Simulation summary

monoclinic Rb2CdSbH(010) surface in P21/m, #11, 4.7 Å film by HISS+SOC (remark: doubtful: it includes the strain energy of another functional's geometry) -> E_surf 0.30 J m-2
orthorhombic La5Pd2Al in Fmmm, #69 by PBEsol -> density of states within about 0.4 eV of the Fermi energy 1.181 states/eV per atom
inverse Heusler Fe2CoGe by r2SCAN -> volume 11.5 Å³ per atom
cubic CaCu3Si4O12 in Im-3, #204 by B3LYP -> calculated electronic band gap 4.07 eV
trigonal MnFeGe in P31m, #157 by BEEF-vdW -> density of states within about 0.4 eV of the Fermi energy 0.761 states/eV per atom, electron spin polarization in an energy window around E_F -36.17 %, largest local spin magnetic moment μ_spin 3.081 Bohr magnetons
CuAgCdSnSe4 in C2 by HSE06 -> calculated electronic band gap 0.61 eV
cubic Ba2LaFeO6 in Fm-3m, #225, substitutional zirconium on the lanthanum site (ZrLa), 1 in 4 by HSE06 -> calculated widest gap in the density of states around E_F 0.509 eV, calculated HOMO-LUMO energy gap ΔE_HL 0.000 eV, total spin magnetic moment of the cell 13 Bohr magnetons, largest local spin magnetic moment μ_spin 3.225 Bohr magnetons
rhombohedral Cs3K2NaP3H3 in R3, #146 by PBEsol -> v_t (polycrystal) 1.348 km s⁻¹, Debye characteristic temperature from elastic data 146.4 K
SrRh4Si3 in P4/mmm, neutral Sr vacancy, 32-atom cell, from the pure elements by PET-OMat-S (machine-learned potential) -> ΔE_f 3.24 eV
trigonal IrRh6Co7 in P3m1, #156 by PBEsol -> density of states within about 0.4 eV of the Fermi energy 1.257 states/eV per atom, electron spin polarization in an energy window around E_F -5.35 %, largest local spin magnetic moment μ_spin 1.814 Bohr magnetons
orthorhombic Ta2Nb3Ru(010) surface in Cmmm, #65, 13.6 Å film by PBEsol -> calculated electronic band gap 0.00 eV
monoclinic Y3Co2Sn3(010) surface in C2/m, #12, 6.5 Å film by PBEsol -> WF 4.08 eV
tetragonal ZnGa3Al12 in P4/mmm, #123 by r2SCAN -> a 4.002 Å, lattice constant c 16.01 Å
trigonal CoAu3Al6(11-20) surface in P3m1, #156, 6.3 Å film by r2SCAN (remark: doubtful) -> density of states within about 0.2 eV of the Fermi energy 0.421 states/eV per atom
tetragonal TiMoN in P4/nmm, #129, neutral vacant titanium site (VTi), 24-atom cell, from the pure elements by LAK (remark: doubtful: it includes the strain energy of another functional's geometry) -> ΔE_f 3.75 eV
tetragonal Ni6SiS2(100) surface in I4mm, #107, 5.2 Å film by r2SCAN -> ⟨d_NN⟩ 2.225 Å, film thickness measured between the outermost atomic centers 4.095 Å, smallest interatomic separation 2.127 Å
NaNiO2 in Pmmn, (010) surface, 6.8 Å film by optB88-vdW (remark: doubtful) -> WF 4.06 eV
Y5SiSe4 in I4/m, (100) surface, 13.6 Å film by HSE06 -> WF 2.53 eV
Ca3Ni7B2 in C2/m, Fe substituting for Ni (12-fold site), 1 in 21 by r2SCAN -> density of states within about 0.4 eV of the Fermi energy 0.416 states/eV per atom, electron spin polarization in an energy window around E_F -11.38 %, total spin magnetic moment of the cell 2.11 Bohr magnetons, largest local spin magnetic moment μ_spin 2.246 Bohr magnetons
orthorhombic CaMgGe4O10 in Pmc21, #26 by PBEsol -> E_f -2.12 eV per atom
Au6Sn3Bi in Cmc21, (100) surface, 9.3 Å film by PBEsol -> WF 4.17 eV
In4NAs3 in P-4m2, C substituting for N, 1 in 4 by r²SCAN+D3(BJ)-ATM -> energy of substitution 2.21 eV
h-BN by r²SCAN+rVV10 -> volume 8.8 Å³ per atom; vs experimental value: volume = 9.04 Å³/atom (diffraction)
tetragonal SrAl3Si in I4mm, #107, substitutional zinc on the silicon site (ZnSi), 1 in 5 by MS-PBEl -> density of states within about 0.4 eV of the Fermi energy 0.317 states/eV per atom
cubic GdAgCu4 in F-43m, #216, neutral hydrogen in an interstitial position (H_i), 24-atom cell by r2SCAN -> density of states within about 0.4 eV of the Fermi energy 0.422 states/eV per atom, electron spin polarization in an energy window around E_F -6.45 %, total spin magnetic moment of the cell 29.44 Bohr magnetons
orthorhombic Sr4MgLa in Amm2, #38 by HSE06 -> calculated electronic band gap 0.00 eV
monoclinic Pt4AgPdGe2 in Cm, #8 by HSE06 -> density of states within about 0.4 eV of the Fermi energy 0.264 states/eV per atom, energy of mixing ΔE_mix (reference states: Pt2PdGe and Pt2AgGe, both in space group C2/m) 5.303 meV/atom
CaZnGa3, (100)-oriented film, about 8 Å thick, with Eu for the outermost Ca by HSE06 -> magnetic moment per atom 0.74 μ_B/atom
monoclinic Sc2Ni2Si(010) surface in C2/c, #15, 10.0 Å film by r2SCAN -> ⟨d_NN⟩ 2.432 Å, film thickness measured between the outermost atomic centers 8.792 Å, smallest interatomic separation 2.261 Å
rhombohedral Y5CN4 in R-3m, #166 by HSE06 -> calculated electronic band gap 0.00 eV
triclinic Na3LiWO5(001) surface in P-1, #2, 14.1 Å film by N12-SX -> E_vac − E_CBM 1.02 eV
trigonal ScPd2In2(0001) surface in P-3m1, #164, 5.5 Å film by PBEsol -> WF 4.29 eV